## pyrite-type SnO2
HSE12s results
computed energy gap: 3.04 eV
measured: SnO2 (rutile, P42/mnm): band gap 3.8 eV (powder, UV-vis-NIR diffuse reflectance)

## LiAuBr2 (R-3m)
r²SCAN results
atomic volume: 26.1 A^3/atom

## Li2CdIn (F-43m)
PET-OMAD-S (machine-learned potential) results
atomic volume: 18.4 A^3/atom

## AgAuB2S4 (I-4)
HSE06 results
atomic volume: 16.0 A^3/atom

## Tl2Te5 (C2/m)
HSE06 results
average DOS within approximately ±0.2 eV of the Fermi level: 0.216 states/eV per atom

## TiC (P-6m2)
PBEsol results
remark: doubtful
Fermi velocity averaged over the Fermi surface: 2.449 10⁵ m/s

## Mn2O3 (R-3c)
BEEF-vdW results
net magnetization: 0.00 Bohr magnetons per atom

## V2WFe (Fm-3m)
r²SCAN results
remark: doubtful
Fermi velocity averaged over the Fermi surface: 2.880 10⁵ m/s